Computed values

Formula, Symmetry, Case, Theory, Result, experimental value
MgRh4Zn2Ge, P4/mmm, -, r²SCAN, formation enthalpy -0.58 eV per atom, -
ZnZrCl6, P-31c, -, r2SCAN+rVV10, energy offset between the first and second valence bands 0.00 eV, -
Tl2CaNb2O7, C2/m, -, r2SCAN+rVV10, effective mass of holes at 7° to the a-axis 0.88 m_0; m* of holes at 7° from the normal to (001) 1.1 m_0; hole effective mass along b 1.2 m_0, -
La2FeIr4Ge3, P-4m2, -, r²SCAN, NN Ir–Ge separation 2.49 Å; NN Fe–Ir separation 2.50 Å; NN La–Ir separation 3.24 Å, -
SrLa2TiN4, Cmcm, -, HSE, theoretical VBM–CBM gap 2.03 eV, -
Na4(O2)F6, P-1, -, r2SCAN + SOC, r2SCAN gap with SOC 0.52 eV, -
CsGeNbS5, P-1, -, r2SCAN+rVV10, me* 0.63 m_0, -
Y2Fe5C4, Fmmm, -, r²SCAN, ε′(633 nm) 7.6; imaginary part of the relative permittivity at 633 nm 20, -
Mg5AgIn, P4/mmm, -, r²SCAN, optical absorption per unit volume of a small spherical particle in water between 400 and 700 nm 8.6 μm²/μm³; optical absorption per unit volume of a small spherical particle in water between 700 and 1350 nm 2.3 μm²/μm³, -
AgGa4, Imma, -, r²SCAN, product of resistivity and electron mean free path along the least favourable axis 10.2 ×10⁻¹⁶ Ω m², -
Ba2SrIn2, C2/m, -, r²SCAN, product of resistivity and electron mean free path along the least favourable axis 56.7 ×10⁻¹⁶ Ω m², -
CaIrO3, R-3c, -, r²SCAN, theoretical VBM–CBM gap 0.00 eV, "CaIrO3 (post-perovskite, Cmcm): band gap 0.34 eV (resistivity)"
Cs3As5O9, P31m, -, r²SCAN, ratio of bulk to shear moduli (K/G) 1.88; longitudinal elastic wave velocity (vl) 2.68 km/s; shear wave velocity 1.49 km/s; average speed of sound 1.66 km/s; θ_Debye 175 K; minimum lattice thermal conductivity 0.39 W/(m·K), -
C5H12ClN, P21/c, -, r2SCAN+rVV10, formation enthalpy -0.21 eV per atom, -
Sr2Pt3CuZn4, P-4m2, -, r²SCAN, strontium 4d density of states at the Fermi energy per eV per strontium atom 0.39; platinum 5d density of states at the Fermi energy per eV per platinum atom 0.20; copper 3d density of states at the Fermi energy per eV per copper atom 0.076; zinc 3d density of states at the Fermi energy per eV per zinc atom 0.008, -
HgCrNpO6, C2/c, recoil-free γ-ray resonance absorption by neptunium-237, r²SCAN, "δIS (Np, rel. to NpAl2) -56 mm/s", -
MgSc2HfN4, P2/m, -, r²SCAN, m*h (11° off [10−1]) 0.45 m_0; hole effective mass along b 0.68 m_0; m*h (11° off [101]) 0.88 m_0, -
Ni2Sc3B2N3, I4/mmm, -, r²SCAN, plasma frequency ωp 3.89 eV; √⟨v_F²⟩ 4.42 ×10⁵ m/s; product of electrical resistivity ρ and carrier mean free path λ 15.1 ×10⁻¹⁶ Ω m²; smallest intraband plasma frequency 2.86 eV; Drude plasma energy (maximum over directions) 4.31 eV; resistivity scaling figure of merit ρλ for the best axis 11.9 ×10⁻¹⁶ Ω m², -
Sc4Pd2PtAu, R-3m, -, r²SCAN, product of resistivity and electron mean free path along the least favourable axis 11.7 ×10⁻¹⁶ Ω m², -
Lu(OH)3, R-3, -, r2SCAN + SOC, SOC-induced valence-band spin splitting 0.00 meV; coefficient α of the SOC-induced valence-band spin splitting 0.00 eV Å; spin splitting of the conduction band 0.00 meV; conduction-band spin-splitting coefficient α 0.00 eV Å, -
C10H9N3OS, P-1, -, r2SCAN+rVV10, me* 13.00 m_0, -
MnGa, I41/amd, -, r²SCAN, imaginary part of the interband dielectric function at 0.5 eV 29; imaginary part of the interband dielectric function at 0.75 eV 25; imaginary part of the interband dielectric function at 1 eV 27; imaginary part of the interband dielectric function at 1.25 eV 27; imaginary part of the interband dielectric function at 1.5 eV 23; imaginary part of the interband dielectric function at 2 eV 23, -
CsZnF3, P63/mmc, -, r²SCAN, cesium 5p occupation number per atom 6.0; normalized first moment of the occupied Cs 5p projected density of states about the VBM -5.05 eV; zinc 3d occupation number per atom 10; normalized first moment of the occupied Zn 3d projected density of states about the VBM -2.88 eV; fluorine 2p occupation number per atom 5.8; normalized first moment of the occupied F 2p projected density of states about the VBM -1.94 eV, -
Ba4SrAu5, P4/mmm, -, r²SCAN, NN Sr–Au separation 3.31 Å; NN Ba–Au separation 3.44 Å, -